Calculated properties

Formula & Symmetry & System & Method & Average volume per atom [Å³ per atom] & experiment \\
\hline
Cu2GaO4 & R-3m & - & r2SCAN meta-GGA & 10 & - \\
SnGeB6 & Imma & - & HSE06 hybrid DFT & 11 & - \\
K2Li2Ba4Ag4Po3Te9 & Pmm2 & - & DFT (PBEsol) & 30 & - \\
YSc2Ti3B12 & P6/mmm & - & r2SCAN meta-GGA & 10 & - \\
NiS & Fm-3m & - & r2SCAN meta-GGA & 14 & NiS (R3m): volume 14.02 Å³/atom (diffraction) \\
In2SbTe & P4/mmm & - & r2SCAN meta-GGA & 29 & - \\
Bi2Hg3TaF12 & P-1 & - & r2SCAN+rVV10 & 17 & - \\
YThSb2 & I41/amd & - & r2SCAN+rVV10 & 31 & - \\
ZnHf2Zr3Ta2O16 & P-1 & - & r2SCAN meta-GGA & 11 & - \\
Li2SiS3 & Cmc21 & - & r2SCAN+rVV10 & 19 & - \\
NaSr2Ta3O9 & P-3c1 & - & r2SCAN meta-GGA & 13 & - \\
GeSi2As & R-3m & - & r2SCAN+D4 & 22 & - \\
Y4Ni3HfO14 & R-3m & - & r2SCAN+U & 11 & - \\
OsTeSe & P213 & NSP calculation & HSE06 hybrid DFT & 20 & - \\
Ga2OF4 & P21/c & - & r2SCAN meta-GGA & 11 & - \\
IrB (iridium monoboride) & F-43m & - & HSE06 hybrid DFT & 13 & - \\
NaLaAl4Si4 & P-3m1 & - & DFT (PBEsol) & 21 & - \\
FeCoP2 & Pmn21 & - & r2SCAN meta-GGA & 11 & - \\
NaSrCa2Nb4O12 & Pm & - & r2SCAN meta-GGA & 12 & - \\
Y8CP6 & Fm-3m & - & r2SCAN meta-GGA & 24 & - \\
Cu2MgTe2 & P-3m1 & - & r2SCAN meta-GGA & 22 & - \\
TiTa2Re2 & I4/mmm & - & DFT (PBEsol) & 16 & - \\
In2Sn3Bi2 & Pnnm & - & r2SCAN+rVV10 & 29 & - \\
Ba2TaW3N9 & P63/m & - & r2SCAN meta-GGA & 17 & - \\